First-principles data

According to PBEsol, SnGeSb4Te8 in #8 (+1.2% (001) biaxial strain) has an energy relative to the unstrained cell of 2.323 meV/atom and a mean in-plane stress, positive in tension of 0.944 GPa.
According to MACE-MPA-0 (machine-learned potential), TaCrN2 in #44 (remark: without LO-TO splitting) has a highest zone-center phonon frequency of 493 cm⁻¹.
At the PET-OMat-S (machine-learned potential) level, NiO in #166 (+1.5% (0001) biaxial strain) shows an energy relative to the unstrained cell of 3.906 meV/atom and a mean in-plane stress, positive in tension of 4.541 GPa.
At the PBE level, PdAuCu2Sn2 in #65 shows a density of 10.30 g/cm³, a mean distance to the nearest neighbour of 2.692 Å, a lattice constant a of 5.661 Å, a lattice constant b of 13.33 Å and a lattice constant c of 5.709 Å.
At the MACE-MPA-0 (machine-learned potential) level, TiNbSe4 in #115 shows an elastic constant C11 of 93.08 GPa, an elastic constant C12 of 76.48 GPa, an elastic constant C13 of 49.22 GPa, an elastic constant C33 of 74.93 GPa and an elastic constant C44 of -36.02 GPa.
At the PET-OMat-S+D3(BJ) (machine-learned potential) level, LiCaCrF6 in P-31c (+6.75% shear strain between [1-100] and [0001]) shows an energy relative to the unstrained cell of 8.321 meV/atom and a shear stress of 3.115 GPa.
At the PBE level, ordered Sc0.875In0.125N in #10 (+1.5% (001) biaxial strain) shows a longest distance from N to its first shell of neighbours of 2.366 Å and a strain normal to the (001) plane of -0.658 %.
According to LAK, InAlPAs in #25 (remark: doubtful: it includes the strain energy of another functional's geometry) has a formation energy of -0.53 eV per atom.
According to PBE, ordered Sc0.5Ga0.5N in #227 (remark: doubtful: it includes the strain energy of another functional's geometry) has a formation energy of -0.96 eV per atom.
At the r2SCAN level, LaLi2In in #225 shows a density of states within about 0.2 eV of the Fermi level of 0.234 states/eV per atom and a mean Fermi velocity of 4.212 10⁵ m/s.
At the PBE level, defect chalcopyrite CdIn2Te4 in I-4 (+1.6% uniaxial strain along [001], other dimensions held) shows a hole mass (harmonic mean over directions) of 0.200 m_e.
According to PBE, LiGaO2 in #65 has a lattice constant a of 7.689 Å, a lattice constant b of 7.752 Å, a lattice constant c of 3.109 Å, a density of 3.894 g/cm³ and a mean distance to the nearest neighbour of 1.895 Å. In the lab, LiGaO2 (orthorhombic, Pna21) shows a density of 4.175 g/cm³.
According to SevenNet-0 (machine-learned potential), rutile SnO2 (remark: without LO-TO splitting) has a highest zone-center phonon frequency of 699 cm⁻¹. In the lab, SnO2 (P42/mnm) shows a highest zone-centre phonon of 779.5 cm⁻¹ (rutile, powder, 80 K, Raman spectroscopy).
According to PW91, CeMg in #221 (+1.6% [001] uniaxial strain) has a mean Fermi velocity of 0.807 10⁵ m/s, an energy relative to the unstrained cell of 0.486 meV/atom and a uniaxial stress, positive in tension of 0.320 GPa.
According to PBEsol, BiInS3 in #161 has a lattice constant a of 6.891 Å, a lattice constant c of 17.84 Å, a density of 5.703 g/cm³ and a mean distance to the nearest neighbour of 2.598 Å.
At the GFN1-xTB (tight binding) level, AlB5N3As3 in #8 (remark: without LO-TO splitting) shows a highest zone-center phonon frequency of 872 cm⁻¹.
According to r2SCAN, InGaO3 in #161 (-0.8% (11-20) biaxial strain) has a volume of 11.0 Å³ per atom. In the lab, unstrained InGaO3 (P63/mmc) shows a volume of 11.42 Å³/atom (diffraction).
At the PBE level, CuPt-ordered Ga0.5Al0.5As (+1.5% [1-100] uniaxial strain) shows a lowest optical phonon at the zone centre (negative if imaginary) of 65.11 cm⁻¹.
According to rev-vdW-DF2, Ti4GeSi7 in C2 has a density of states within about 0.4 eV of the Fermi level of 0.347 states/eV per atom.
At the PBEsol level, CsCl-type CuZr (+1.6% [110] uniaxial strain) (remark: doubtful) shows a net magnetic moment of 0.06 μB per atom.
According to PBE0@PBE, ordered InSe0.75S0.25 in #187 has a calculated band gap of 1.65 eV.
At the LAK level, Sn2CSe6 in #21 (1.5 GPa) shows a calculated band gap of 0.21 eV.
According to rigid-ion Morse (force field), Ba2ZrSnO6 in P4/mmm (P4/mmm order with 67% unlike pairs) has a volume of 14.4 Å³ per atom.
According to PBEsol, Sn2HfGeP4 in #8 has a hole mass (harmonic mean over directions) of 0.602 m_e.